Simulation summary

PBE predicts that marcasite-type ruthenium ditelluride (+3.6% uniaxial strain along [100], other dimensions held) has a calculated energy gap of 0.2 eV. In experiments on unstrained RuTe2 (phase not stated), the band gap is 0.25 eV.
GFN1-xTB (tight binding) predicts that TiSi6C7 in R3m (+0.75% uniaxial strain along [0001]) has a calculated energy gap of 0.4 eV.
HSE06@PBE predicts that orthorhombic diantimony trisulfide (Sb2S3) in Pnma has a calculated energy gap of 1.7 eV. Experimentally, it has a band gap of 1.78 eV (298 K, direct).
PBE+D3(BJ) gives monoclinic W3NbS5Se3 in Pm a calculated energy gap of 0.0 eV.
PBEsol gives monoclinic GeZn2O3 in Cm (on the lattice of CdZn2O3) a calculated energy gap of 1.0 eV.
GFN1-xTB (tight binding) gives 2H-WSSe in P63mc a calculated energy gap of 1.5 eV. When WSSe (P3m1) is measured, the optical gap is 1.89 eV (film, 1 layer, 4 K, reflectance contrast and photoluminescence).
PBEsol gives monoclinic lithium metaniobate (LiNbO3) in C2/m (-2.25% biaxial strain in the (010) plane, other dimensions held) a calculated energy gap of 3.4 eV. Experimentally, unstrained LiNbO3 (R3c) has an optical gap of 3.72 eV (single crystal, nominally pure, congruent composition (Li-deficient), optical transmission edge).
PBE+D3(BJ) gives orthorhombic Al2InB3N6 in Amm2 a calculated energy gap of 1.6 eV.
LAK gives C54-titanium disilicide (at 4.5 GPa) a calculated energy gap of 0.0 eV. In the lab, TiSi2 (face-centred orthorhombic, Fddd) at ambient pressure shows a band gap of 0 eV (a metal, no gap).
revTPSS gives rhombohedral Al2GaInO6 in R3 a calculated energy gap of 3.1 eV.
HSE06 predicts that α-sodium vanadium trioxide (+1% biaxial strain in the (100) plane) has a calculated energy gap of 4.8 eV. As measured, unstrained NaVO3 (C2/c) has a band gap of 3.1 eV (powder, 295 K, diffuse reflectance).
PBEsol gives trigonal V2Nb3Ta3N8 in P3m1 (-1.6% biaxial strain in the (0001) plane) a calculated energy gap of 0.0 eV.
non-SCC DFTB+LJ (tight binding) gives h-BN in P63/mmc (-1% biaxial strain in the (0001) plane) a calculated energy gap of 3.4 eV. In experiments on unstrained BN (hexagonal, P63/mmc), the band gap is 6.4 eV (approximate).
HSE06 predicts that orthorhombic Ba2SbVO6 in Amm2 has a calculated energy gap of 4.0 eV.
HSE06@PBE gives hexagonal SnKP in P63mc a calculated energy gap of 1.4 eV.
PBE+D3(BJ) gives hexagonal AlBNP in P-6m2 (+4.5% shear strain between [1-100] and [11-20]) a calculated energy gap of 0.5 eV.
PBE gives Y2AlBN4 in Pm a calculated energy gap of 0.4 eV.
rSCAN predicts that hexagonal strontium tin oxide (SrSnO3) in P63/mmc has a calculated energy gap of 2.8 eV. As measured, SrSnO3 (perovskite, Pnma) has an optical gap of 4.06 eV.
PBE gives a freestanding sheet of CdMgCl4 a calculated energy gap of 4.4 eV.
HSE06@PBE gives YLuSi2O7 in C2 (+2.25% uniaxial strain along [010], other dimensions held) a calculated energy gap of 6.6 eV.
HSE06@PBE gives tetragonal mercury dibromide (HgBr2) in P42/nmc (-3% biaxial strain in the (001) plane) a calculated energy gap of 2.4 eV. In experiments on unstrained HgBr2 (Cmc21), the band gap is 3.6 eV.
rev-vdW-DF2 predicts that tetragonal hafnium(IV) oxide (HfO2) in I4/m has a calculated energy gap of 3.8 eV. When HfO2 (phase not stated) is measured, the band gap is 5.8 eV (approximate value).
PBE0@PBE predicts that zinc-blende AlAs in F-43m has a calculated energy gap of 2.8 eV. Experimentally, it has a band gap of 2.16 eV (approximate).
PBE predicts that a freestanding sheet of Pt3S3Te2Se (+1% biaxial strain in its plane) has a calculated energy gap of 1.1 eV.